johannsenite (CaMnSi2O6) by r²SCAN -> bulk modulus 108 GPa [observed: bulk modulus = 97.3 GPa (single crystal, high-pressure single-crystal X-ray diffraction)]
MnSI(001) slab in Pmmn by r2SCAN+rVV10 -> surface energy 0.13 J/m²
GePN3 in P21 by derived from HSE06, and from the study of self-trapping (r2SCAN, with the carrier's self-interaction removed), with any spin-orbit correction -> computed band gap, with any spin-orbit shift, less the depth of the self-trapped hole's level 4.21 eV
La7Ga16RuO36 in P1 by HSE -> computed least direct gap 2.63 eV
GaNb3O9 in Pmc21 by TASK -> computed excess of the least direct gap over the band gap in TASK 0.01 eV
Cu2ZnSnS4 in I-42m, Ni interstitial defect by r2SCAN, against HSE06's band edges -> defect's donor level, below the conduction-band bottom 0.51 eV, defect's deepest level, from the nearer band edge 0.51 eV
Y3Ge2 in P4/mbm by r²SCAN (remark: the magnetic order is undecided) -> largest atomic moment 0.11 μB, magnetisation 0.06 T, size of the spin polarisation at Fermi level 2 %
CaNi5Zn7 in Imm2 by r²SCAN -> shear modulus 53 GPa, Young's modulus 138 GPa
Pb4TiO6 in Cc by HSE -> computed least direct gap 3.44 eV, density 7.41 g/cm³, energy above competing phases 85 meV/atom
In3GaO6 in Ia-3, Ni interstitial defect by r2SCAN, against HSE06's band edges -> defect's deepest level, from the nearer band edge 1.36 eV
ZrMoN in P4/nmm by r²SCAN -> density 8.27 g/cm³, energy above competing phases 27 meV/atom, cohesive energy 6.65 eV/atom, states at Fermi level 0.39 per eV per atom
MgPd5Si(001) slab in P4/mmm by RPA, on RPBE's structures -> adsorption energy of H in the RPA -0.38 eV, adsorption energy of CO in the RPA -1.08 eV, adsorption energy of H less that of CO in the RPA 0.70 eV
Ba24Zr5RuO36(11-20) slab in P-3 by r²SCAN -> ionization potential 2.24 eV
AgCd2GaSe4 in Cm, (31-1) surface by r2SCAN+rVV10 -> surface energy 0.42 J/m²
IrMoSb4C6O6F26 in P1 by r2SCAN+rVV10 -> volume 14.6 Å³ per atom
Fe2Ni3 in I4/mmm by r2SCAN+rVV10 -> energy of formation -0.08 eV per atom